Simulation summary

## ScInN2 in P4/nmm
SevenNet-0 (machine-learned potential) results
elastic stiffness constant C44: 100.9 GPa
ν (Hill average): 0.283
aggregate compressional wave velocity V_P: 6.886 km s⁻¹
transverse acoustic velocity v_T in polycrystalline form: 3.787 km s⁻¹
Debye temperature Θ_D from the average sound velocity: 545.6 K

## NaI in Fm-3m, at 2 GPa
DFT (PBE) results
elastic stiffness constant C44: 7.53 GPa
ν (Hill average): 0.300
aggregate compressional wave velocity V_P: 3.135 km s⁻¹
transverse acoustic velocity v_T in polycrystalline form: 1.676 km s⁻¹
Debye temperature Θ_D from the average sound velocity: 176.6 K
experiment: NaI (Fm-3m) at ambient pressure: longitudinal speed of sound = 2.72 km/s (298 K), Debye temperature = 165 K (calorimetric); NaI (NaCl structure, Fm-3m) at ambient pressure: transverse speed of sound = 1.518 km/s (polycrystal, derived from elastic constants and density, VRH average); NaI (cubic, Fm-3m) at ambient pressure: Poisson's ratio = 0.27 (293 K, polycrystal average from single-crystal data); NaI (rocksalt, Fm-3m) at ambient pressure: C44 = 7.36 GPa

## HfZrTiN3 in I4mm, #107
PET-OMat-S (machine-learned potential) results
elastic stiffness constant C44: 109.0 GPa
ν (Hill average): 0.266
aggregate compressional wave velocity V_P: 7.003 km s⁻¹
transverse acoustic velocity v_T in polycrystalline form: 3.954 km s⁻¹
Debye temperature Θ_D from the average sound velocity: 583.8 K

## TaNbCN in P3m1, #156
MACE-MPA-0 (machine-learned potential) results
elastic stiffness constant C44: 119.9 GPa
ν (Hill average): 0.315
aggregate compressional wave velocity V_P: 6.804 km s⁻¹
transverse acoustic velocity v_T in polycrystalline form: 3.534 km s⁻¹
Debye temperature Θ_D from the average sound velocity: 526.6 K

## Mg3Sb2 in P-3m1, at 3 GPa
PET-OMAD-S (machine-learned potential) results
elastic stiffness constant C44: 25.94 GPa
ν (Hill average): 0.315
aggregate compressional wave velocity V_P: 4.511 km s⁻¹
transverse acoustic velocity v_T in polycrystalline form: 2.346 km s⁻¹
Debye temperature Θ_D from the average sound velocity: 270.4 K
experiment: Mg3Sb2 (P-3m1) at ambient pressure: longitudinal speed of sound = 3.794 km/s (polycrystal, resonant ultrasound spectroscopy), transverse speed of sound = 1.984 km/s (polycrystal, resonant ultrasound spectroscopy), Debye temperature = 241 K (single crystal, calorimetric, T^3 term of low-temperature heat capacity)

## WNbCSi in P3m1, #156
PET-MAD-S 1.6 (machine-learned potential) results
elastic stiffness constant C44: 183.1 GPa
ν (Hill average): 0.257
aggregate compressional wave velocity V_P: 6.535 km s⁻¹
transverse acoustic velocity v_T in polycrystalline form: 3.739 km s⁻¹
Debye temperature Θ_D from the average sound velocity: 524.1 K

## L12 Pt3Sn in Pm-3m, at 3 GPa
DFT (PBEsol) results
elastic stiffness constant C44: 85.05 GPa
ν (Hill average): 0.364
aggregate compressional wave velocity V_P: 4.332 km s⁻¹
transverse acoustic velocity v_T in polycrystalline form: 2.000 km s⁻¹
Debye temperature Θ_D from the average sound velocity: 266.9 K

## WMo2Ru in Fm-3m, #225
DFT (PBEsol) results
elastic stiffness constant C44: 118.1 GPa
ν (Hill average): 0.353
aggregate compressional wave velocity V_P: 5.702 km s⁻¹
transverse acoustic velocity v_T in polycrystalline form: 2.720 km s⁻¹
Debye temperature Θ_D from the average sound velocity: 368.9 K

## RbO3Cl in R3m, #160, on the lattice of RbO3Br
MACE-MPA-0 (machine-learned potential) results
remark: doubtful: it relaxed to a cell whose proportions differ from the given one's by over 8%
elastic stiffness constant C44: 8.48 GPa
ν (Hill average): 0.310
aggregate compressional wave velocity V_P: 2.984 km s⁻¹
transverse acoustic velocity v_T in polycrystalline form: 1.565 km s⁻¹
Debye temperature Θ_D from the average sound velocity: 190.5 K

## B2 BePd in Pm-3m, #221
DFT (PBEsol) results
elastic stiffness constant C44: 88.97 GPa
intraband plasma frequency ω_p (isotropic average): 7.100 eV
mean ρ_0 × λ over crystal directions: 7.783 10⁻¹⁶ Ω m²
ν (Hill average): 0.334
aggregate compressional wave velocity V_P: 5.740 km s⁻¹
transverse acoustic velocity v_T in polycrystalline form: 2.866 km s⁻¹

## Nb2W2CN in P4mm
PET-MAD-S 1.6 (machine-learned potential) results
elastic stiffness constant C44: 125.6 GPa
ν (Hill average): 0.280
aggregate compressional wave velocity V_P: 5.978 km s⁻¹
transverse acoustic velocity v_T in polycrystalline form: 3.304 km s⁻¹
Debye temperature Θ_D from the average sound velocity: 468.9 K

## Zr2RuC in P6_3/mmc, #194
MACE-MPA-0 (machine-learned potential) results
elastic stiffness constant C44: 37.08 GPa
ν (Hill average): 0.328
aggregate compressional wave velocity V_P: 5.354 km s⁻¹
transverse acoustic velocity v_T in polycrystalline form: 2.706 km s⁻¹
Debye temperature Θ_D from the average sound velocity: 360.7 K